Computed values

Q: What does DFT (r2SCAN) give for gallium trichloride (GaCl3) [C2/m]?
A: The a-axis length is 12.374 Å, the b-axis lattice constant is 6.953 Å, the unit-cell parameter c is 7.181 Å and the β is 126.42 °.

Task: estimate the revPBE result for half-Heusler HfCoSb.
Answer: formation enthalpy -0.66 eV atom⁻¹

Experiment gives Ag3VO4 (C2/c) a volume of 14.55 Å³/atom (153 K, diffraction).
Task: estimate the AM05 result for alpha-silver orthovanadate.
Answer: volume 14.4 A^3/atom

When ScNi (Pm-3m) is measured, the volume is 15.94 Å³/atom (diffraction).
Q: What does BLYP give for ScNi [Pm-3m]?
A: The volume is 16.4 A^3/atom.

Q: What does r2SCAN+D3 give for lutetium manganite (LuMnO3) [P6_3cm]?
A: The formation enthalpy is -3.06 eV atom⁻¹.

Task: estimate the DFT (r2SCAN) result for beta-RuP4 [P-1].
Answer: cohesion energy 4.50 eV atom⁻¹

Q: What does r2SCANh give for 1T-titanium diselenide [P-3m1]?
A: The incompressibility is 27 GPa.

Task: estimate the vdW-DF2 result for Zn2MoO4(TeO3) [P21].
Answer: a-axis length 5.280 Å, b-axis lattice constant 8.823 Å, unit-cell parameter c 7.496 Å and β 100.21 °

Task: estimate the G₀W₀@r2SCAN result for orthorhombic cesium lead bromide [Pnma] (at the r2SCAN+rVV10 geometry).
Answer: theoretical energy band gap 3.67 eV

Measurements on KIO3 (P1) find an optical gap of 4.02 eV (single crystal, 298 K, optical absorption edge).
Task: estimate the hybrid DFT (HSE06) result for rhombohedral potassium iodate [R3m].
Answer: theoretical direct band gap 3.95 eV

In the lab, CsH (Fm-3m) shows a = 6.39 Å (powder, 300 K).
Q: What does r2SCAN0 give for rock-salt cesium hydride [Fm-3m]?
A: The a-axis length is 6.376 Å.

Q: What does LAK give for CaMg2Bi2 [P-3m1] (at the r2SCAN+rVV10 geometry)?
A: The theoretical direct band gap is 0.89 eV.

Task: estimate the DFT (r2SCAN) result for FeGe(OH)6 [P1].
Answer: volume 7.5 A^3/atom

As measured, YMg (Pm-3m) has a volume of 27.37 Å³/atom (diffraction).
Task: estimate the r2SCAN+D4 result for CsCl-type YMg.
Answer: volume 27.5 A^3/atom

Experimentally, AgCl (Fm-3m) has a bulk modulus of 44 GPa.
Q: What does RPBE give for rock-salt AgCl [Fm-3m]?
A: The incompressibility is 30 GPa.

Experimentally, NiCr2O4 (Fd-3m) has a volume of 10.24 Å³/atom (302 K, diffraction).
Q: What does PBE+U give for NiCr2O4 [Fd-3m]?
A: The volume is 10.7 A^3/atom.